DFT results

DFT-r2SCAN predicts that the (110) Cd4Pt surface (space group Im-3m) has an electron work function of 3.91 eV.

DFT-PBEsol predicts that AcLa2S4 (space group Cmcm) has a volume of 26.9 Å^3/atom.

DFT-HSE06 gives TaHf4ScO12 (space group P2_1) a calculated bandgap of 5.23 eV.

DFT-r2SCAN gives Fe2Mn3Ge2Si (space group Cm) a bulk modulus of 100 GPa.

r²SCAN+rVV10 predicts that the (20-3) Sc2CuCsS4 surface (space group P2/m) has an ionization energy of 4.06 eV.

DFT-r2SCAN gives Ca3YbS4 (space group Pmmm) a density of 3.86 g/cm3, an energy relative to competing phases of 8 meV per atom and an E_coh per atom of 4.96 eV atom⁻¹.

DFT-HSE06 gives BiAg2Cl2F3 (space group P-1) a calculated minimum direct energy gap of 3.30 eV, a calculated band gap including spin-orbit coupling of 3.17 eV, a density of 4.80 g/cm3 and an energy relative to competing phases of 32 meV per atom.

r²SCAN+rVV10 gives KSnF3 (potassium trifluorostannate(II)) (space group P-1) a density of 3.99 g/cm3, an energy relative to competing phases of -14 meV per atom and an E_coh per atom of 4.16 eV atom⁻¹.

r²SCAN+rVV10 gives ZnIn3S4 (space group P3m1) a volume of 25.1 Å^3/atom.

r²SCAN+U predicts that BaVP2O8 (space group C2/m) has a site magnetic moment (max.) of 0.80 Bohr magnetons, a net magnetization of 0.00 T and an energy advantage of parallel spin alignment over the best alternative arrangement of -3 meV per magnetic atom.

DFT-r2SCAN gives Pb2Zr7C6 (space group P-3m1) a volume of 15.9 Å^3/atom.

DFT-r2SCAN predicts that TcTa15Ba8O47F (space group P1) (remark: the magnetic order is undecided) has a net magnetic moment μ of 0.04 μB per atom.

RPBE predicts that the (11-21) surface of Pd6AlSnSi (space group P-6) has a ΔE_O (RPBE) of 0.36 eV, a RPBE-calculated adsorption energy E_ads for CO of -1.16 eV and an energy of adsorption of O minus that of CO using the Hammer–Hansen–Nørskov revised PBE (RPBE) functional of 1.52 eV.

DFT-r2SCAN predicts that ZrY6N6F2 (space group R-3m) has a heat of formation of -2.35 eV atom⁻¹.

r²SCAN (on a learned potential's structures, which DFT didn't relax again where its forces were small, with any size correction from that potential's own relaxations) gives SrCaTi2O6 (space group R3) (ion: H, by: interstitial, directions: 3) (remark: here with no correction for the supercell's size) a 3D migration barrier of interstitial H of 0.39 eV.

RPBE gives the (10-10) ZnNi4Y surface (space group P-6m2) a ΔE_H (RPBE) of -0.73 eV, a ΔE_N (RPBE) of -0.75 eV and a DFT-RPBE ΔΔE_ads(H − N) of 0.02 eV.

DFT-r2SCAN gives Zr3O (space group P6_3cm) (spin polarization neglected) a volume of 17.9 Å^3/atom. As measured, Zr3O (R-3c) has a volume of 17.83 Å³/atom (diffraction).

DFT-r2SCAN gives the (331) surface of HfTiW4 (space group F-43m) a surface energy of 3.35 J/m2.

DFT-r2SCAN predicts that InCuPt2 (space group P4/mmm) has a net magnetic moment μ of 0.00 μB per atom.

r²SCAN+rVV10 gives NaLiSb2Se4 (space group Imma) a net magnetic moment μ of 0.00 μB per atom.

DFT-r2SCAN gives Hf15Sc13Nd2N30 (space group C2/m) a heat of formation of -2.05 eV atom⁻¹.

DFT-r2SCAN predicts that Al9O16As (space group P2_1) has a net magnetic moment μ of 0.00 μB per atom.

DFT-HSE06 gives Al25Ag5Se2S38 (space group C2) a calculated bandgap of 2.15 eV.

r²SCAN+rVV10 gives Hg2YTe4 (space group R-3m) a net magnetic moment μ of 0.00 μB per atom.